## VPtSe2Te2, sheet
PBEsol results
magnetization M: 0.1 μB per atom

## K₂SrPbI₆ (space group #225)
PET-OMAD-S (machine-learned potential) results
lowest q = 0 optical phonon frequency ν_opt (minus sign if imaginary): -51.63 cm-1

## LiTlO (space group #59)
PBEsol results
Hill shear modulus: 12.42 GPa
isotropic Young's modulus in the Voigt–Reuss–Hill (VRH) scheme: 33.13 GPa
Hill-averaged Poisson ratio: 0.333
speed of sound (longitudinal, polycrystalline): 2.531 km s⁻¹
shear sound speed (polycrystalline): 1.265 km s⁻¹

## CoGe (space group P6/mmm)
PBEsol+SOC results
calculated energy band gap: 0.0 eV
measured: CoGe (P213): band gap 0 eV (metallic, no gap)

## Ba₂MnSe₄ (space group #69), -2% strain applied along the [100] axis
r²SCAN results
remark: not the ground state
lattice constant a: 6.959 angstrom
b-axis length: 6.962 angstrom
c-axis length: 16.31 angstrom
mass density: 5.426 g/cm³
average nearest-neighbour interatomic distance: 2.720 angstrom
d_min(Mn–first shell): 2.431 angstrom

## Mo3NbCN3 (space group Amm2), on the lattice of Zr3NbCN3
WC results
calculated energy band gap: 0.0 eV

## K₂Mg₂SbBi (space group #11)
DD-PBE0 results
calculated energy band gap: 1.3 eV

## ZrTiCo₂ (space group #225), (111) in-plane biaxial strain of -2.4%, no out-of-plane cell relaxation
LDA results
mean density of states in a window of roughly ±0.2 eV centred on E_F: 1.265 states/eV per atom
mean Fermi speed: 3.232 10⁵ m/s
maximum local spin moment: 0.000 μ_B